optB88-vdW run on cubic magnesium germanide, (111) in-plane biaxial strain of -1% finished: calculated E_gap = 0.44 eV [experimental value: unstrained Mg2Ge (Fm-3m): band gap 0.57 eV (optical indirect gap)]